Calculated properties

PBEsol run on Ga4Al3PAs6 in R3m, +3% uniaxial strain along [0001] (remark: without LO-TO splitting) finished: highest phonon wavenumber at q = 0 (without LO–TO splitting) = 398 cm-1
r2SCAN+D3(BJ) run on WReS3Te in P3m1 (remark: without LO-TO splitting) finished: highest phonon wavenumber at q = 0 (without LO–TO splitting) = 433 cm-1
GAM run on WPt2 in I4/mmm (remark: without LO-TO splitting) finished: highest phonon wavenumber at q = 0 (without LO–TO splitting) = 179 cm-1
HSE06 run on K2InLiTeSe in I212121 (remark: without LO-TO splitting) finished: highest phonon wavenumber at q = 0 (without LO–TO splitting) = 332 cm-1
vdW-DF3-opt1 run on K2ZnZrS4 in P2/m (remark: without LO-TO splitting) finished: highest phonon wavenumber at q = 0 (without LO–TO splitting) = 327 cm-1
r2SCAN run on Lu2Ti2O7 (lutetium titanate) in C2/m, -3% axial strain in the [001] direction (remark: without LO-TO splitting) finished: highest phonon wavenumber at q = 0 (without LO–TO splitting) = 869 cm-1
PBEsol run on PtAuAgIn in P42/mmc (remark: without LO-TO splitting) finished: highest phonon wavenumber at q = 0 (without LO–TO splitting) = 169 cm-1
PBEsol run on La2O3 (lanthanum(III) oxide) in Pnma (remark: without LO-TO splitting) finished: highest phonon wavenumber at q = 0 (without LO–TO splitting) = 529 cm-1 [measured: La2O3 (P-3m1): highest zone-centre phonon 408 cm⁻¹ (single crystal, Raman spectroscopy)]
PBEsol run on AuCu2PSe4 in I-42m (remark: without LO-TO splitting) finished: highest phonon wavenumber at q = 0 (without LO–TO splitting) = 347 cm-1
SevenNet-l3i5 (machine-learned potential) run on TaCuGeSi in P4/nmm (remark: without LO-TO splitting) finished: highest phonon wavenumber at q = 0 (without LO–TO splitting) = 317 cm-1
r2SCAN run on AuZn in P-6m2 (remark: without LO-TO splitting) finished: highest phonon wavenumber at q = 0 (without LO–TO splitting) = 156 cm-1
PBEsol run on AcHgO6I in P312, -1.5% biaxial strain in the (0001) plane (remark: without LO-TO splitting) finished: highest phonon wavenumber at q = 0 (without LO–TO splitting) = 693 cm-1